DFT results

Compound & Space group & Case & measured & Functional & Remark & Result \\
\hline
ordered Sc$_{0.5}$In$_{0.5}$N & I4$_1$/amd & - & - & LDA & - & direction-averaged hole mass m$_h$ (harmonic mean) 0.513 m0 \\
Ga2Se5 & I4/m & - & - & r2SCAN & doubtful & direction-averaged hole mass m$_h$ (harmonic mean) 0.660 m0 \\
Pd$_4$ZnCuAl$_2$ & Cmmm & - & - & HSE06 & - & formation energy -0.8 eV atom⁻¹ \\
In$_2$GaAsSb$_2$ & P-4m2 & at 8 GPa & - & r2SCAN & - & min. optical phonon freq. at Γ (imag. as negative) 19.77 cm-1 \\
Sn$_2$BiSbS$_5$ & R3m & - & - & LDA & - & electronic density of states near the Fermi level (within about 0.2 eV) 0.132 states/eV per atom \\
Ba$_3$SiSe$_4$O & R3m & - & - & r2SCAN & - & ε$_s$ 13 \\
cubic ZrP & - & - & - & r2SCAN & doubtful: two programs disagree under PBEsol & resistivity ρ at 300 K 28 micro-ohm cm \\
tetragonal RbK4CuO2Se & No. 123 & - & - & PBEsol & doubtful & mean high-frequency relative permittivity 3.347; long-wavelength refractive index n$_∞$ averaged over polarisation directions 1.829 \\
Ga$_4$BAs$_5$ & I-4m2 & - & - & r2SCAN & - & min. optical phonon freq. at Γ (imag. as negative) 64.95 cm-1 \\
BaCdF4 & Cmcm & on the lattice of BaMgF4 & - & r2SCAN & without LO-TO splitting & highest-frequency Γ mode without LO–TO splitting 529 cm-1 \\
LaSnN & P4/nmm & - & - & r2SCAN & - & calculated E$_g$ 0.0 eV \\
CaBeF$_4$ & I4$_1$/a & - & - & r2SCAN & doubtful: two programs disagree under PBEsol & mean bond length between the Be site and its 4 nearest neighbours 1.565 Å \\
AgCuIn$_2$Se$_4$ & I-4 & +3% shear strain between [001] and [100] & - & PBEsol & - & strain-induced change in total energy 1.779 meV/atom; shear stress σ$_s$ 0.752 GPa \\
Ti$_6$HfAl & P-6m2 & - & - & TM & - & cell volume per atom 17 A^3/atom \\
Cd2Zn2TeS3 & Cm & - & - & r2SCAN+D4 & - & cell volume per atom 24 A^3/atom \\
BaRuRhP$_2$ & I-4m2 & - & - & AM05 & - & electronic density of states near the Fermi level (within about 0.2 eV) 0.385 states/eV per atom \\
Y2Zn6Mg & P-3m1 & - & - & LDA & - & electronic density of states near the Fermi level (within about 0.2 eV) 0.705 states/eV per atom \\
Hf3Nb5Ru4 & I4/mmm & -1% uniaxial strain along [001] & - & r2SCAN & - & electronic density of states near the Fermi level (within about 0.4 eV) 0.717 states/eV per atom; strain-induced change in total energy 0.713 meV/atom; uniaxial stress σ (positive in tension) -1.247 GPa \\
CoPd3 & Pm-3m & - & CoPd3 (alloy, Fm-3m): ordered moment = 2 μB (for Co, neutron diffuse scattering) & HSE06 & - & electronic density of states near the Fermi level (within about 0.2 eV) 0.526 states/eV per atom; spin polarization around the Fermi energy -63.39 %; maximum local spin moment 2.625 Bohr magnetons \\
CuAu-ordered GaP$_{0.5}$As$_{0.5}$ & P-4m2 & - & GaP0.5As0.5 (alloy, F-43m): thermal conductivity = 0.14 W/(cm K) (polycrystal, 273 K, Te-, Se- or Si-doped, n = 2-4e18 cm-3) & PET-OMat-S+D3(BJ) (machine-learned potential) & - & average κ$_L$ at 300 K 35.49 W/mK; basal-plane (⊥ c) lattice thermal conductivity at T = 300 K 37.01 W/mK; κ$_{ph}$ ∥ c at 300 K 32.44 W/mK; directionally averaged lattice thermal conductivity at 300 K without isotope scattering 36.31 W/mK \\
Tl3BiSe3 & R3m & - & - & PBEsol & doubtful & mean high-frequency relative permittivity 15.98; average κ$_L$ at 300 K 0.280 W/mK; basal-plane (⊥ c) lattice thermal conductivity at T = 300 K 0.314 W/mK; κ$_{ph}$ ∥ c at 300 K 0.213 W/mK; directionally averaged lattice thermal conductivity at 300 K without isotope scattering 0.281 W/mK; long-wavelength refractive index n$_∞$ averaged over polarisation directions 3.998 \\
In$_6$AlP$_6$Sb & R3m & - & - & r2SCAN & - & bulk modulus K 65 GPa \\
Pb$_2$ClF$_5$ & I4mm & - & - & PET-MAD-S 1.6 (machine-learned potential) & - & formation energy -2.1 eV atom⁻¹ \\
Ti$_2$Mo & Fmmm & - & - & SOGGA & - & electronic density of states near the Fermi level (within about 0.2 eV) 1.392 states/eV per atom; average v$_F$ 2.768 10⁵ m/s \\
BaMn2SbAs & I4mm & - & - & LDA & not the ground state & net magnetization 0.8 μB per atom \\
YIn4N5 & I-4m2 & - & - & HSE06 & - & calculated minimum direct energy gap 1.141 eV \\
h-MgO & P6$_3$/mmc & -0.75% biaxial strain in the (11-20) plane & unstrained MgO (Fm-3m): electron mobility = 10 cm²/(V s) & PBEsol on HSE06 bands with spin–orbit coupling & - & spherically averaged electron mobility μ$_n$ (300 K) 288.1 cm²/Vs; average electron mobility in the strained plane at 300 K 281.7 cm²/Vs; μ$_e$,⊥(300 K) along the strain-plane normal 301.0 cm²/Vs \\
ScGaO3 & Pcca & - & - & r2SCAN+D3(BJ)-ATM & - & cell volume per atom 11 A^3/atom \\
TiMoPt$_6$ & P4/mmm & - & - & PBEsol & - & min. optical phonon freq. at Γ (imag. as negative) 85.64 cm-1 \\
InAl3As2P2 & P3m1 & - & - & LDA & - & formation energy -0.5 eV atom⁻¹ \\
Al$_2$O$_3$ & Cmc2$_1$ & +1% biaxial strain in the (001) plane & unstrained Al2O3 (R-3c): volume = 8.47 Å³/atom (300 K, diffraction) & PET-OMat-S (machine-learned potential) & - & cell volume per atom 14 A^3/atom \\
HfGeO$_4$ & Cmmm & at 5 GPa & - & MS-B86bl & - & calculated E$_g$ 2.0 eV \\